1. WC-type vanadium monocarbide, biaxially strained by +1% in the (0001) plane: GGA-PBEsol frequency of the lowest Γ-point optical mode (negative values denote imaginary frequencies) 515.5 cm^-1
2. indium gallium telluride (InGa3Te4) (P3m1): PBE+D3(BJ) theoretical density 5.581 g/cm3, nearest-neighbor distance averaged over all atoms 2.627 angstrom, cell parameter a 4.133 angstrom, c lattice constant 16.78 angstrom, ⟨d⟩ from the Te site to its 3 NNs 2.726 angstrom
3. zirconium tin telluride (ZrSnTe4) (P2/m): rev-vdW-DF2 (remark: doubtful) N(E) within ~0.2 eV of E_F 0.481 states/eV per atom
4. vanadium tin sulfide (VSnS4), 2D sheet, +2% in-plane uniaxial strain perpendicular to the shortest lattice vector, other dimensions fixed: GGA-PBEsol nearest-neighbor distance averaged over all atoms 2.402 angstrom, thickness d from the bottommost to the topmost atom 2.833 angstrom, smallest first-neighbour distance of sulfur 2.364 angstrom, d_max from S to its first coordination shell 2.610 angstrom
5. CsCl-type MgAg, under 2 GPa: r²SCAN+rVV10 N(E) within ~0.2 eV of E_F 0.258 states/eV per atom, average electron speed at the Fermi level 13.87 10⁵ m/s
6. galena (lead(II) sulfide) (Fm-3m): DFT-LDA formation energy per atom -0.62 eV atom⁻¹; vs experimental value: formation enthalpy -100.4 kJ/mol (298 K)
7. rocksalt scandium monosulfide: PET-OMat-S (machine-learned potential) atomic volume 17.8 A^3/atom; vs experimental value: volume 17.23 Å³/atom (diffraction)
8. indium gallium aluminum antimonide (InGaAlSb3) (P3m1): PET-OMat-S (machine-learned potential) (remark: without LO-TO splitting) highest optical phonon frequency at Γ 302 cm^-1
9. HfTiSi2O8 (Pm), biaxially strained by -2% in the (001) plane: PET-MAD-S 1.6 (machine-learned potential) energy relative to the unstrained structure 9.890 meV per atom, mean in-plane stress (negative in compression) -8.335 GPa
10. zirconium titanium oxide (Zr3Ti2O10) (C2/m): GGA-PBEsol formation energy per atom -3.27 eV atom⁻¹
11. KAuBrI (R3m), at 1.5 GPa: GGA-PBEsol effective mass of electrons 0.21 m₀
12. calcium indium arsenide (Ca2In3As3) (P4mm): PET-OMat-S (machine-learned potential) single-crystal elastic constant C44 17.26 GPa, ν (Hill average) 0.319, longitudinal acoustic velocity (polycrystalline average) 3.021 km s⁻¹, transverse sound velocity v_t of the polycrystalline aggregate 1.556 km s⁻¹, θ_D from elastic constants 177.4 K
13. gadolinium gallium aluminum oxide (GdGa2AlO6) (R3), uniaxially strained by +1.5% along [0001]: r²SCAN+D3(BJ) net magnetic moment μ 0.70 μB/atom
14. Rh-Cu compound RhCu (P-6m2): PET-OMat-S (machine-learned potential) formation energy per atom 0.09 eV atom⁻¹
15. niobium zirconium palladium silicide (Nb2ZrPdSi4) (Pm): PET-OMat-S (machine-learned potential) frequency of the lowest Γ-point optical mode (negative values denote imaginary frequencies) 48.76 cm^-1
16. Mo3SSe3Te2, 2D sheet, biaxial in-plane strain ε = +0.5%: PET-OMAD-S (machine-learned potential) energy relative to the unstrained structure 0.571 meV per atom, average in-plane stress (tensile positive) 0.596 N/m
17. Mo2SSe3 (P2/m), shear strain of +3% between the [010] and [001] directions: GLLB-SC calculated electronic band gap 1.25 eV
18. Mg2ZnO3 (P-3m1), +2% biaxial strain in the (0001) plane: GGA-PBEsol (remark: doubtful) hole effective mass (harmonic mean over directions) 2.847 m₀
19. InAlN2 (P-6m2), at 8 GPa: HSE06@PBE calculated electronic band gap 1.93 eV; vs experimental value: Al0.5In0.5N (alloy, wurtzite, P63mc): optical gap 2.56 eV (film, sputtered on sapphire, degenerate n-type 10^20-10^21 cm-3, Burstein-Moss shifted)
20. MgZn4O5 (R3m): MACE-MPA-0 (machine-learned potential) atomic volume 12.4 A^3/atom
21. tantalum niobium oxide (TaNbO5) (Cm): GGA-PBEsol atomic volume 13.8 A^3/atom
22. A15 V3Ga (Pm-3n): GGA-PBEsol net magnetic moment μ 0.00 μB/atom
23. Ge13Si3 (Cm), -1.5% strain along the [010] axis, no transverse cell relaxation: HSE06@PBE calculated E_g (direct) 0.792 eV
24. platinum cobalt silicide (PtCo3Si4) (Amm2), shear strain of +3.38% between the [100] and [001] directions: GGA-PBE net magnetic moment μ 0.17 μB/atom